As measured, bulk Al2O3 (α (corundum), R-3c) has a band gap of 9.0 eV (approximate value). Within r2SCAN, the (11-20) surface of Al2O3 (R-3) (9.6 Å film) is found to have a theoretical E_g^dir of 4.390 eV. As measured, HfO2 (P21/c) has a volume of 11.53 Å³/atom (diffraction). Within PBE+U, tetragonal HfO2 (P4_2/nmc) is found to have a cell volume per atom of 11.4 Å^3/atom. monoclinic Ti2Sc2O7 (C2/m) was studied in MS2 (remark: doubtful: it includes the strain energy of another functional's geometry), where its formation energy equals -3.42 eV atom⁻¹. The (11-20) face of rhombohedral Al2AsSb (R3m) (10.4 Å film) was studied in WC (remark: doubtful: it includes the strain energy of another functional's geometry), where its surface energy γ equals 0.63 J m-2. Within HSE06, cubic Ga3InSb4 (P-43m) (remark: doubtful: it includes the strain energy of another functional's geometry) is found to have an InSb–GaSb mixing energy (F-43m endmembers as reference) of 14.44 meV per atom. RuPdSi4 (R-3m) was studied in PET-OMat-S (machine-learned potential), where its bulk modulus B equals 146 GPa. Within HSE06@PBE, the (001) face of open-framework Si (Si24) (6.4 Å film, hydrogen-capped) is found to have an E_vac − E_VBM of 4.89 eV. Within PBE, the (110) surface of MnNiAs (F-43m) (4.0 Å film) is found to have a WF of 4.31 eV. The (010) face of orthorhombic Nb2CrCN2 (Imm2) (6.5 Å film) was studied in r2SCAN, where its WF equals 3.41 eV. The (110) face of cubic GaRhLi2 (F-43m) (8.4 Å film) was studied in PET-OMat-S (machine-learned potential), where its surface energy γ equals 0.97 J m-2. The (100) surface of TiPtGe2 (Pmn21) (7.4 Å film) was studied in PBEsol, where its mean nearest-neighbor separation equals 2.521 Å, its extent of the slab's atomic coordinates along the surface normal equals 5.817 Å and its shortest interatomic contact equals 2.424 Å. Within PBEsol+D3(BJ), the Zn_Ga defect (site 2 of 2) in trigonal AlGa2P3 (P3m1) (1 in 8) (remark: doubtful: it includes the strain energy of another functional's geometry) is found to have a substitution energy of 1.05 eV. Within r2SCAN, AgAu3Hg4Te4I4 (Pm) is found to have a theoretical electronic band gap of 0.69 eV. orthorhombic NbGaO4 (Cmmm) was studied in HSE06@PBE, where its theoretical electronic band gap equals 3.52 eV. Within MACE-MPA-0 (machine-learned potential), HgSnN2 (R3m) is found to have a cell volume per atom of 17.0 Å^3/atom. In experiments on bulk HgTe (zincblende, F-43m), the band gap is 0.0 eV (298 K, zero-gap, direct). The (110) face of zinc-blende HgTe (6.9 Å film) was studied in HSE06, where its theoretical electronic band gap equals 1.37 eV. The (010) surface of RbKRe4As4 (C2/m) (7.9 Å film) was studied in LDA, where its mean nearest-neighbor separation equals 2.627 Å, its extent of the slab's atomic coordinates along the surface normal equals 6.798 Å and its shortest interatomic contact equals 2.365 Å. Within PBEsol, monoclinic SnGe (Cm) is found to have an electronic density of states near the Fermi level (within about 0.4 eV) of 0.167 states/eV per atom. Within PBEsol, the neutral O_i defect in stishovite (SiO2) (24-atom cell, O-rich) (remark: doubtful: it includes the strain energy of another functional's geometry) is found to have a ΔE_f of 4.93 eV. Within optB86b-vdW, the neutral V_Na defect (6-fold site) in monoclinic AlNa3P2 (C2/c) (24-atom cell, from the pure elements) (remark: doubtful: it includes the strain energy of another functional's geometry) is found to have a ΔE_f of 1.77 eV. A sheet of Zr4Se4TeS3 was studied in HSEsol, where its theoretical electronic band gap equals 0.92 eV. Within r2SCAN+rVV10, GeBi2Te4 (R3m) is found to have a m_h* (harmonic average over directions) of 0.649 m₀. Within PBE, the Cl_O defect in rhombohedral NbKO3 (16.7% Cl) is found to have a unit-cell edge length c of 7.271 Å, a mean dopant–nearest-neighbour distance of 2.569 Å and a ΔV_atom/V_atom of 9.099 %. Within MACE-MPA-0 (machine-learned potential), the Al_Si defect in tetragonal ThSiS (I4/mmm) (1 in 10) is found to have a substitution energy of 0.64 eV.